{"formula": "CdThF₆", "sg": "Fm3̄m", "xc": "PET-MAD-S 1.6 (machine-learned potential)", "formation energy [eV atom⁻¹]": -3.64}
{"formula": "HfH₂S₂", "sg": "C2/m", "xc": "rVV10", "remark": "doubtful: the cell may not be fully relaxed", "highest zone-center phonon frequency of the computed cell [cm-1]": 4280}
{"formula": "CdSiF6", "sg": "R-3", "xc": "HSE", "formation energy [eV atom⁻¹]": -2.97}
{"formula": "WC-type tantalum monocarbide", "case": "[112̄0]–[11̄00] shear strain: +1.12%", "xc": "HSE", "calculated E_gap [eV]": 0.00}
{"formula": "Ca₃BN₃", "sg": "P4/mmm", "xc": "r²SCAN+SOC", "atomic volume [Å³/atom]": 14.6, "measured": "volume 14.78 Å³/atom (diffraction)"}
{"formula": "ordered HfSn₀.₅Ge₀.₅O₄", "sg": "C222", "xc": "AM05", "remark": "doubtful: it includes the strain energy of another functional's geometry", "ΔE_mix vs. I4̄m2 HfSnO₄ and I4̄m2 HfGeO₄ [meV atom⁻¹]": 5.469}
{"formula": "Al₂ZrN₂", "sg": "R3̄m", "xc": "optB88-vdW", "formation energy [eV atom⁻¹]": -1.23}
{"formula": "ZrPt₂S₃Se₃", "sg": "P3m1", "xc": "HSE06+D3(BJ)", "remark": "doubtful: the gap is so narrow that the bands may be crossed or inverted", "calculated E_gap [eV]": 0.08}
{"formula": "ordered Cd₀.₅Zn₀.₅Se₀.₅Te₀.₅", "sg": "P3m1", "case": "-4.5% biaxial (0001) strain at constant perpendicular cell length", "xc": "HSE", "lowest zone-centre optic mode frequency (negative when imaginary) [cm-1]": 17.57}
{"formula": "Ti₃N", "sg": "R3̄c", "xc": "BLYP", "atomic volume [Å³/atom]": 14.3}
{"formula": "HgZn2S3", "sg": "Cm", "xc": "GAM", "atomic volume [Å³/atom]": 23.0}
{"formula": "Ge₂N₂S", "sg": "I4/mmm", "xc": "WC", "lowest zone-centre optic mode frequency (negative when imaginary) [cm-1]": -215.8}